Calculated properties

r2SCAN+rVV10 run on polar orthorhombic (Pca21) Hf0.5Zr0.5O2 with Nd on 12.5% of the cation sites and compensating vacancies on 3.12% of the O sites, stress-free, one quasi-random Hf14Zr14Nd4O62 cell (remark: not checked against measurements) finished: lattice constant a = 5.285 Å, lattice constant b = 5.100 Å, lattice constant c = 5.154 Å
DFT-LDA run on Cr-doped wurtzite AlN with Cr on 8.33% of cation sites, σ = 0, single SQS configuration, Al₄₄Cr₄N₄₈ (remark: not checked against measurements) finished: lattice constant a = 3.102 Å, lattice constant c = 4.937 Å
DFT-LDA run on La-doped wurtzite GaN with La on 8.33% of cation sites, (0001) film, εxx = εyy = +2%, single SQS cell (Ga₄₄La₄N₄₈) (remark: not checked against measurements) finished: lattice constant a = 3.287 Å, lattice constant c = 5.143 Å
r²SCAN run on Ni₃CdN (space group Pm3̄m, #221) finished: lattice constant a = 3.817 Å [measured: a = 3.852 Å (powder)]